Simulation summary

According to HSE06+D3(BJ), ordered In0.75Ga0.25Se0.75S0.25 (space group Cm) (pressure: 4 GPa) has a computed band gap of 1.45 eV.
According to rev-vdW-DF2, 2H-WSe2 (space group P63/mmc) (-1.5% uniaxial strain along [11-20]) has a computed band gap of 0.95 eV. Measurements on WSe2 (P63/mmc) find a band gap of 1.2 eV (n-type).
According to DFT-HSE06, N1 O1 Ta1 (space group C2/m) (ε_biax = -2.4% in the (001) plane) has a computed band gap of 3.41 eV. When unstrained N1 O1 Ta1 (C2/m) is measured, the band gap is 2.03 eV (powder, optical).
According to DFT-HSE06, Ba1 Sb1 Zn2 (space group P4mm) has a computed band gap of 0.00 eV.
At the DFT-HSE06 level, Si1 Zr5 (space group R32) (fixed Ti5Si cell) shows a computed band gap of 0.00 eV.
According to DFT-HSE06, Cu2GaAlSe4 (space group I-4) has a computed band gap of 1.79 eV. When CuAl0.5Ga0.5Se2 (alloy) is measured, the band gap is 2.21 eV (single crystal, 10 K, from A exciton series, wavelength-modulated reflectivity).
According to TASK, Ba1 La2 O5 Zn1 (space group I4/mcm) has a computed band gap of 4.39 eV. Measurements on Ba1 La2 O5 Zn1 (I4/mcm) find an optical gap of 4.7 eV (roughly, from a Tauc plot for an indirect gap, at an unstated temperature, by diffuse reflectance, on a powder).
According to DFT-HSE06, Cd1 Cs1 F6 Y1 (space group P312) has a computed band gap of 7.21 eV.
At the r2SCAN+D3(BJ) level, 2H-SnS2 (space group P-3m1) (ε_[1-100] = -2%, uniaxial) shows a computed band gap of 1.67 eV. Experimentally, unstrained SnS2 (hexagonal, P-3m1) has a band gap of 2.22 eV (300 K).
According to evGW0@r2SCAN, NaMoAl2F6 (space group Fm-3m) has a computed band gap of 3.03 eV.
At the vdW-DF3-opt2 level, ordered Cs0.5Na0.5CdSb (space group P-3m1) shows a computed band gap of 0.00 eV.
According to MS-B86bl, ordered InSe0.25S0.75 (space group Pm) has a computed band gap of 1.01 eV.
According to DFT-HSE06, Al3 Cu1 Pd2 (space group P-3m1) has a computed band gap of 0.00 eV.
At the GW (G₀W₀@r2SCAN) level, AlP (space group P42/mnm) (+3% uniaxial strain along [001]) shows a computed band gap of 2.39 eV. Experiment gives unstrained AlP (F-43m) a band gap of 2.5 eV.
According to DFT-HSE06, Cu1 S2 Sc1 (space group I-42d) (shear strain of +2.25% between the [001] and [110] directions) has a computed band gap of 2.18 eV. When unstrained Cu1 S2 Sc1 (P3m1) is measured, the band gap is 2.05 eV (powder, diffuse reflection spectroscopy).
According to DFT-HSE06, ScNaS2 (space group R-3m) (on the lattice of ScInS2) has a computed band gap of 2.65 eV.
According to WC, Ga1 H5 Sr1 (space group F-43m) (fixed BaGaH5 cell) has a computed band gap of 2.59 eV.
At the DFT-HSE06 level, NdRuAsO (space group P4/nmm) shows a computed band gap of 0.00 eV.
According to HSE12s, Ge3Si5 (space group P-4m2) (+3.6% biaxial strain in the (110) plane, other dimensions held) has a computed band gap of 0.80 eV.
According to r2SCAN+rVV10, Sr2SnI6 (space group C2/m) has a computed band gap of 2.61 eV.
According to TM, Mo1 N4 Si2 V1 (space group P3m1) has a computed band gap of 0.00 eV.
At the HISS level, Mo1 Rh1 (space group P2/m) shows a computed band gap of 0.00 eV. In experiments on Mo1 Rh1 (phase not stated), the band gap is 0 eV (a metal, no gap).
According to DFT-HSE06, Fe1 Ga1 Mn2 (space group P4/mmm) (remark: doubtful: it relaxed to a cell whose proportions differ from the given one's by over 8%) has a computed band gap of 0.00 eV.
At the HSEsol+SOC level, Ba1 La2 O3 (space group P-3m1) shows a computed band gap of 0.00 eV.